DFT results

* 3C-SiC [F-43m]: revPBE+SOC average volume per atom 11 A^3/atom; vs measured: volume = 10.35 Å³/atom (diffraction)
* cubic ZrS2 [Fm-3m]: optB88-vdW average volume per atom 21 A^3/atom
* WTi2V2C5 [R3m]: PET-MAD-S 1.6 (machine-learned potential) average volume per atom 10 A^3/atom
* orthorhombic Al2Ga2P3As [Amm2], -1.2% uniaxial strain parallel to [010]: DFT-LDA average volume per atom 20 A^3/atom
* tetragonal PtRuMn6N2 [P4/mmm]: SevenNet-l3i5 (machine-learned potential) average volume per atom 12 A^3/atom
* WC-type NbN [P-6m2]: revTPSS average volume per atom 11 A^3/atom; vs measured: volume = 10.44 Å³/atom (diffraction)
* tetragonal CaNa2OF2 [P4/mmm]: DFT (PBEsol) average volume per atom 16 A^3/atom
* orthorhombic HgMgO2 [Amm2]: DFT (PBE) average volume per atom 13 A^3/atom
* tetragonal CuLaOS [P4/nmm]: PBE+U average volume per atom 18 A^3/atom; vs measured: volume = 17.00 Å³/atom (diffraction)
* rhombohedral Al3Sc4N7 [R-3m], biaxially strained by -4.5% in the (0001) plane: PET-MAD-S 1.6 (machine-learned potential) average volume per atom 9 A^3/atom
* rhombohedral Mg6CdSe2Te5 [R3m]: DFT (PBE) average volume per atom 32 A^3/atom
* monoclinic ZrCe3O8 [C2/m], 10 GPa: SevenNet-l3i5 (machine-learned potential) average volume per atom 12 A^3/atom
* trigonal InZr2S3 [P-3m1]: DFT (PBE) average volume per atom 22 A^3/atom
* Li4NbO4 [I4/m], -1.5% uniaxial strain along [100]: DFT (PBEsol) average volume per atom 11 A^3/atom
* bcc Mo, 12 GPa: r2SCAN meta-GGA average volume per atom 15 A^3/atom; vs measured: Mo (Im-3m) at ambient pressure: volume = 15.59 Å³/atom (diffraction)
* Mn3Sn [I4/mmm], +1.2% biaxial strain in the (001) plane: CHGNet 0.3.0 (machine-learned potential) (remark: doubtful: it relaxed to a cell whose proportions differ from the given one's by over 8%) average volume per atom 16 A^3/atom; vs measured: unstrained Mn3Sn (P63/mmc): volume = 15.77 Å³/atom (diffraction)
* AuIn [P4/mmm], started as P4/mmm: r2SCAN+rVV10 average volume per atom 20 A^3/atom
* SnSSe [P63mc]: PET-OMat-S+D3(BJ) (machine-learned potential) average volume per atom 24 A^3/atom
* tetragonal SnInAg6 [P4/mmm], biaxially strained by -4.5% in the (001) plane: DFT (PBEsol) average volume per atom 17 A^3/atom
* monoclinic SnGeSb2Te5 [Cm]: PET-OMat-S (machine-learned potential) average volume per atom 34 A^3/atom
* cubic SnZrSrBaO6 [F-43m], biaxially strained by +2.4% in the (001) plane: DFT (PBEsol) average volume per atom 15 A^3/atom
* trigonal Sc3GaIn4N8 [P3m1]: revTPSS average volume per atom 15 A^3/atom
* Ga3AlAs4 [Cm], -4.5% biaxial strain in the (010) plane: GFN1-xTB (tight binding) average volume per atom 22 A^3/atom
* monoclinic RhSr4SbO8 [C2/m]: PET-MAD-S 1.6 (machine-learned potential) average volume per atom 14 A^3/atom